Simulation summary

compound, symmetry, theory, remark, result, experiment
GaAsO4, No. 20, hybrid DFT (HSE06), -, computed smallest valence-to-conduction band separation at the same k-point 5.44 eV, -
Ge2SeS, Pmn21, hybrid DFT (HSE06), -, computed smallest valence-to-conduction band separation at the same k-point 1.61 eV; bandgap calculated with spin–orbit coupling (SOC) 1.49 eV, "Ge2SeS (alloy, Pnma): smallest direct gap 1.38 eV (polarised absorption and photoreflectance), band gap 1.38 eV (polarised absorption and photoreflectance)"
NbBa3K3O7, No. 146, hybrid DFT (HSE06), -, computed smallest valence-to-conduction band separation at the same k-point 4.69 eV; crystal density 4.66 g cm⁻³; energy above the lowest-energy combination of other phases 69 meV per atom, -
Ag2RaSiS4, No. 40, hybrid DFT (HSE06), -, computed smallest valence-to-conduction band separation at the same k-point 2.82 eV; bandgap calculated with spin–orbit coupling (SOC) 2.45 eV; crystal density 5.14 g cm⁻³; energy above the lowest-energy combination of other phases 23 meV per atom, -
Cm3TaO7, No. 63, hybrid DFT (HSE06), -, computed smallest valence-to-conduction band separation at the same k-point 4.46 eV, -
GaAuY2O5, No. 157, hybrid DFT (HSE06), -, computed smallest valence-to-conduction band separation at the same k-point 3.38 eV; bandgap calculated with spin–orbit coupling (SOC) 3.18 eV, -
Ba2Sr2Be2C3N8, No. 127, hybrid DFT (HSE06), -, computed smallest valence-to-conduction band separation at the same k-point 3.47 eV; bandgap calculated with spin–orbit coupling (SOC) 3.42 eV, -
SO2F2, No. 42, hybrid DFT (HSE06), -, computed smallest valence-to-conduction band separation at the same k-point 8.46 eV, -
La3O3(O2)2, P21/m, hybrid DFT (HSE06), -, computed smallest valence-to-conduction band separation at the same k-point 0.56 eV, -
Y2Mg3ONSe3Br, P21/m, hybrid DFT (HSE06), -, computed smallest valence-to-conduction band separation at the same k-point 2.55 eV, -
Zn3B2O6, No. 58, hybrid DFT (HSE06), -, computed smallest valence-to-conduction band separation at the same k-point 4.76 eV, -
Ti3CaO7, No. 11, hybrid DFT (HSE06), -, computed smallest valence-to-conduction band separation at the same k-point 4.49 eV, -
CuPdVO6, P42nm, DFT (r2SCAN), -, computed smallest valence-to-conduction band separation at the same k-point 0.40 eV, -
PbGe2O6, P-31m, hybrid DFT (HSE06), -, computed smallest valence-to-conduction band separation at the same k-point 1.74 eV; bandgap calculated with spin–orbit coupling (SOC) 1.68 eV, -
LiGeSeS, No. 2, hybrid DFT (HSE06), -, computed smallest valence-to-conduction band separation at the same k-point 2.29 eV; bandgap calculated with spin–orbit coupling (SOC) 2.16 eV; crystal density 3.50 g cm⁻³; energy above the lowest-energy combination of other phases 44 meV per atom, -
WHoO4Br, No. 2, hybrid DFT (HSE06), 4f levels left out, computed smallest valence-to-conduction band separation at the same k-point 3.95 eV; bandgap calculated with spin–orbit coupling (SOC) 3.63 eV, -
GaMgS2Cl, No. 150, hybrid DFT (HSE06), -, computed smallest valence-to-conduction band separation at the same k-point 2.70 eV, -
SrKSiTe3, No. 14, hybrid DFT (HSE06), -, computed smallest valence-to-conduction band separation at the same k-point 2.82 eV; bandgap calculated with spin–orbit coupling (SOC) 2.60 eV, -
AgLu7Ge4O20, No. 1, hybrid DFT (HSE06), -, computed smallest valence-to-conduction band separation at the same k-point 1.92 eV; bandgap calculated with spin–orbit coupling (SOC) 1.87 eV, -
K6Rb6Cs2Si4Te3F24, No. 107, hybrid DFT (HSE06), -, computed smallest valence-to-conduction band separation at the same k-point 2.94 eV; bandgap calculated with spin–orbit coupling (SOC) 2.70 eV, -
ScBaO2F, No. 123, hybrid DFT (HSE06), -, computed smallest valence-to-conduction band separation at the same k-point 5.25 eV, -
Ba3SbBO3, No. 194, hybrid DFT (HSE06), -, computed smallest valence-to-conduction band separation at the same k-point 2.44 eV; bandgap calculated with spin–orbit coupling (SOC) 2.32 eV; crystal density 4.98 g cm⁻³; energy above the lowest-energy combination of other phases -41 meV per atom, -
Ga2O3, No. 166, hybrid DFT (HSE06), -, computed smallest valence-to-conduction band separation at the same k-point 4.25 eV, "Ga2O3 (β, monoclinic, C2/m): smallest direct gap 4.76 eV"
In2CuAsSe2, No. 119, hybrid DFT (HSE06), -, computed smallest valence-to-conduction band separation at the same k-point 0.52 eV; bandgap calculated with spin–orbit coupling (SOC) 0.43 eV, -
InHoTl2S4, No. 166, hybrid DFT (HSE06), 4f levels left out, computed smallest valence-to-conduction band separation at the same k-point 2.24 eV; bandgap calculated with spin–orbit coupling (SOC) 1.54 eV, -
In7ScO12, No. 15, hybrid DFT (HSE06), -, computed smallest valence-to-conduction band separation at the same k-point 2.97 eV; bandgap calculated with spin–orbit coupling (SOC) 2.97 eV, -
spinel Sn3N4, No. 227, DFT (PBEsol), -, computed smallest valence-to-conduction band separation at the same k-point 0.48 eV, "band gap 1.55 eV (γ, spinel)"
BeSi4O9, Aem2, hybrid DFT (HSE06), -, computed smallest valence-to-conduction band separation at the same k-point 7.80 eV, -
WNb2O8, No. 31, hybrid DFT (HSE06), -, computed smallest valence-to-conduction band separation at the same k-point 4.00 eV, -
Cu2ZnSiTe4, Pmn21, hybrid DFT (HSE06), -, computed smallest valence-to-conduction band separation at the same k-point 1.25 eV, "Cu2ZnSiTe4 (stannite, I-42m): band gap 1.47 eV (300 K, direct)"
Ge9Se2, P-3m1, hybrid DFT (HSE06), -, computed smallest valence-to-conduction band separation at the same k-point 0.80 eV, -
SnCa2ON2, No. 164, hybrid DFT (HSE06), -, computed smallest valence-to-conduction band separation at the same k-point 3.55 eV; bandgap calculated with spin–orbit coupling (SOC) 3.36 eV, -